First-principles data

| Compound | Space group | Case | Functional | Remark | Volume [Å³/atom] | lab value |
|---|---|---|---|---|---|---|
| AlFe2Mn | I4/mmm | - | GGA-PBEsol | - | 11.0 | - |
| BGa2Sb3 | P3m1 | - | PET-MAD-S 1.6 (machine-learned potential) | - | 25.1 | - |
| B3PSb2 | P3m1 | +2% biaxial strain in the (0001) plane | r²SCAN | - | 16.5 | - |
| tetragonal lead titanium oxide | P4mm | +0.8% biaxial strain in the (110) plane | LDA | - | 12.3 | unstrained PbTiO3 (P4mm): volume = 12.63 Å³/atom (diffraction) |
| 2H-gallium antimonide | - | - | SCAN | - | 28.6 | - |
| KLaO2 | P6_3/mmc | at 1.5 GPa | r²SCAN | - | 21.7 | KLaO2 (R-3m) at ambient pressure: volume = 18.49 Å³/atom (diffraction) |
| OTe2Y2 | P-6m2 | -2% uniaxial strain along [0001] | AM05 | - | 26.6 | - |
| cubic perovskite lead zirconium oxide | - | - | GGA-PBEsol | doubtful | 14.1 | PbZrO3 (Pbam): volume = 14.27 Å³/atom (100 K, diffraction) |